Q: What does HSE06 give for zircon-type ytterbium vanadate (remark: 4f levels left out)?
A: The computed band gap is 4.5 eV.
When it is measured, the band gap is 3.79 eV (optical absorption).

Task: estimate the LDA result for tungsten triselenide (P-42_1m).
Answer: computed band gap 0.0 eV

Task: estimate the HISS result for intermetallic Zr4IrRhCo2 (Amm2).
Answer: computed band gap 0.0 eV

Task: estimate the PBEsol result for MoN (P63/mmc) (+2.4% uniaxial strain along [1-100], other dimensions held).
Answer: computed band gap 0.0 eV
As measured, unstrained MoN (phase not stated) has a band gap of 0 eV (a metal, no gap).